Calculated properties

* 9R-barium manganite: r2SCAN magnetic moment 0.00 μB per atom
* CdZnCl4 [C2/m]: r2SCAN+rVV10 D_calc 3.67 g/cc, decomposition energy ΔE_d (compound minus competing phases) 16 meV per atom, cohesive energy 2.79 eV atom⁻¹
* Cr(SO4)(OH) [Cc]: PBE magnetic moment 0.00 μB per atom
* Bi2ThO3F4 [P63/mmc]: r2SCAN D_calc 8.99 g/cc, decomposition energy ΔE_d (compound minus competing phases) 46 meV per atom, cohesive energy 5.12 eV atom⁻¹
* LiMnIO6 [P312]: r2SCAN largest atomic magnetic moment 2.47 μB, saturation magnetic polarisation J_s 0.00 T, E(lowest non-FM order) − E(FM) -5.6 meV per magnetic atom
* La3SnS3 [C2]: r2SCAN+rVV10 magnetic moment 0.00 μB per atom
* RbFeBrCl2 [Ibam], transition: Néel: r2SCAN fit to orders, Monte Carlo Néel point from a spin-model fit to magnetic orders 224 K
* Li2MgRuSi [R3m]: r2SCAN+rVV10 formation enthalpy -0.26 eV atom⁻¹
* Ba2TiSnO6 [Fm-3m]: a fit to the RPA's screening (on r2SCAN's bands) screening wave vector 1.45 Å⁻¹
* lithium orthogermanate [C2/c]: r2SCAN magnetic moment 0.00 μB per atom
* K2LiFeF6 [P4/mmm]: r2SCAN+U magnetic moment 0.00 μB per atom
* K9Mg8Sb7O30 [Cm]: r2SCAN+rVV10 formation enthalpy -2.17 eV atom⁻¹
* MgNi2H6 [Fd-3m]: r2SCAN mean atomic volume 7.0 Å³ per atom
* LaIr2Ge2 [C2/m], non-spin-polarized: r2SCAN formation enthalpy -0.61 eV atom⁻¹
* Ni5F12 [Cmmm]: r2SCAN+U formation enthalpy -2.06 eV atom⁻¹
* NaLu2AuO4 [P-3m1]: r2SCAN electronic contribution to the dielectric constant from r2SCAN 4.54
* ScTiFeSi2 [C2/m]: r2SCAN D_calc 4.51 g/cc, decomposition energy ΔE_d (compound minus competing phases) 93 meV per atom, cohesive energy 5.19 eV atom⁻¹, density of states at the Fermi energy 0.66 per eV per atom
* La3Cr2N6 [I4/mmm]: r2SCAN D_calc 6.77 g/cc, decomposition energy ΔE_d (compound minus competing phases) 111 meV per atom, cohesive energy 5.51 eV atom⁻¹, density of states at the Fermi energy 0.37 per eV per atom
* Cs2Cd3Pb [P63/mmc]: r2SCAN magnetic moment 0.00 μB per atom
* Rh2MoO6 [P42/mnm]: PBE largest atomic magnetic moment 0.10 μB, saturation magnetic polarisation J_s 0.03 T, Fermi-level spin polarization magnitude 12 %, E(lowest non-FM order) − E(FM) 3 meV per magnetic atom
* AgCd [R3]: r2SCAN mean atomic volume 19.1 Å³ per atom; vs experimental value: AgCd (Pm-3m): volume 18.46 Å³/atom (diffraction)
* FeSbO4 [Pnc2]: r2SCAN+U largest atomic magnetic moment 3.98 μB, saturation magnetic polarisation J_s 0.00 T, E(lowest non-FM order) − E(FM) -82 meV per magnetic atom
* NaFe5WO11 [P63mc]: r2SCAN+U largest atomic magnetic moment 3.90 μB, saturation magnetic polarisation J_s 0.00 T, E(lowest non-FM order) − E(FM) -182 meV per magnetic atom
* Fe3O4 [I41/amd]: r2SCAN+U calculated energy gap 0.22 eV